With rev-vdW-DF2, we obtain for Ge8SSe7 (Pm, No. 6) a smallest first-neighbour distance of sulfur of 2.450 Å and a longest S bond length in the first coordination shell of 2.489 Å. Calculations on Al3Ga2 (Immm, No. 71) with LDA yield a volume per atom of 16.3 Å³/atom. Calculations on HfNb2N3 (P-3m1) with GGA-PBEsol yield a DOS within ~0.2 eV of EF of 0.417 states/eV per atom. Calculations on HfI4 (P2/c, No. 13) with rev-vdW-DF2 yield a lowest zone-center optical phonon frequency (negative if imaginary) of 25.76 cm-1. Experiment gives unstrained BiSbSe2Te (R3m) a highest zone-centre phonon of 186.6 cm⁻¹ (5 K, polarised Raman scattering). Calculations on BiSbSe2Te (R3m) (+1.2% biaxial strain in the (0001) plane) with PBE+D3(BJ) (remark: without LO-TO splitting) yield a highest phonon wavenumber at q = 0 (without LO–TO splitting) of 176 cm-1. With MACE-MPA-0 (machine-learned potential), we obtain for Al2Ti4CO (P-3m1, No. 164) a ΔHf of -1.11 eV atom⁻¹. With MACE-MPA-0 (machine-learned potential), we obtain for LuYSe2F2 (R-3m, No. 166) ((0001) plane strained biaxially by +1.6%) a volume per atom of 21.9 Å³/atom. With r2SCAN+rVV10, we obtain for Ni2CoSi6 (P-3m1, No. 164) ((0001) plane strained biaxially by -1.5%) a DOS within ~0.2 eV of EF of 0.121 states/eV per atom, a strain-induced change in total energy of 6.744 meV atom⁻¹ and an avg. in-plane stress (+ = tension) of -6.168 GPa. Measurements on TiO2 (P42/mnm) find a volume of 10.39 Å³/atom (300 K, diffraction). With PET-OMat-S (machine-learned potential), we obtain for TiO2 (Fd-3m, No. 227) a volume per atom of 24.8 Å³/atom. Calculations on AlB5N4P2 (P3m1, No. 156) with r2SCAN+rVV10 yield a DOS within ~0.4 eV of EF of 0.110 states/eV per atom. Calculations on Sn2Ge3SiN8 (Cm, No. 8) (uniaxial [001] strain of -1.2%) with GGA-PBEsol yield an electron effective mass of 0.18 m_0. Calculations on SnZnO3 (Cm, No. 8) with MACE-MPA-0 (machine-learned potential) yield a VRH shear modulus G of 33.81 GPa and an E_Hill of 90.96 GPa. With rev-vdW-DF2, we obtain for BiSbSe3 (R3m) a ΔHf of -0.33 eV atom⁻¹. With optB88-vdW, we obtain for LaOs3Pb2 (P6/mmm) (at 3 GPa) a DOS within ~0.2 eV of EF of 1.284 states/eV per atom. Calculations on Al9MoTaTi (Fmm2, No. 42) with GGA-PBE yield a volume per atom of 15.6 Å³/atom. Calculations on InAl3N4 (I4/mmm, No. 139) with r²SCAN (remark: doubtful) yield an electron effective mass of 0.34 m_0. Calculations on InYN2 (P3m1, No. 156) with PET-OMAD-S (machine-learned potential) yield a bulk modulus of 118 GPa. In the lab, NbTe2 (C2/m) shows a band gap of 0 eV (a metal, no gap). Calculations on NbTe2 (Pa-3, No. 205) with GGA-PBEsol yield a calculated Eg of 0.00 eV. With HSEsol, we obtain for AuMgP (P-62m, No. 189) a calculated Eg of 0.00 eV. Calculations on MoWS3Se (P3m1, No. 156) with GW (G₀W₀@LDA) (remark: doubtful) yield a calculated Eg of 1.22 eV. In the lab, unstrained YSe (Fm-3m) shows a bulk modulus of 82 GPa. With PET-OMat-S (machine-learned potential), we obtain for YSe (Fm-3m) (on the lattice of YS) a bulk modulus of 132 GPa. With MACE-MPA-0 (machine-learned potential), we obtain for Cr2SeTe (Amm2, No. 38) a VRH shear modulus G of 20.29 GPa and an E_Hill of 53.88 GPa. Calculations on LiNbO3 (Pm-3m) with GGA-PBEsol yield a lowest zone-center optical phonon frequency (negative if imaginary) of -244.9 cm-1. Calculations on Co7PtPd6 (P4/mmm) with GGA-PBE yield a DOS within ~0.4 eV of EF of 1.190 states/eV per atom, a spin polarization P close to the Fermi level of -72.40 % and a maximum site-projected spin moment of 1.910 μ_B. Calculations on WSnCu2O6 (R-3, No. 148) with LAK yield an electron effective mass of 0.95 m_0. With GGA-PBEsol, we obtain for AlGaN2 (P4/mmm, No. 123) a VRH shear modulus G of 184.1 GPa, an E_Hill of 443.0 GPa, an elastic stiffness coefficient c11 of 545.5 GPa, an elastic stiffness coefficient c12 of 28.23 GPa and an elastic stiffness coefficient c13 of 173.6 GPa. Calculations on Ni2GeSi (Pmn21, No. 31) ((001) plane strained biaxially by -1.5%) with GGA-PBE yield a longest Ge bond length in the first coordination shell of 2.738 Å and a strain perpendicular to the (001) plane of 1.815 %. With GGA-PBE, we obtain for Pb4SSeTe2 (Pmmm) a density of 7.686 g/cm3 and a mean nearest-neighbour (NN) spacing of 3.162 Å. Calculations on CrTaC2 (P4/mmm) with GGA-PBEsol yield a bulk modulus of 284 GPa. With rev-vdW-DF2, we obtain for InBN2 (Pmmn, No. 59) a volume per atom of 11.3 Å³/atom. With PBE+D3(BJ), we obtain for WTaSSe3 (P3m1, No. 156) a lowest zone-center optical phonon frequency (negative if imaginary) of 22.98 cm-1. Calculations on PtHfSi (F-43m, No. 216) with GGA-PBEsol yield a direction-averaged hole mass mh (harmonic mean) of 0.459 m_0, a VRH shear modulus G of 72.56 GPa, an E_Hill of 191.3 GPa, an elastic stiffness coefficient c11 of 247.1 GPa and an elastic stiffness coefficient c12 of 139.9 GPa.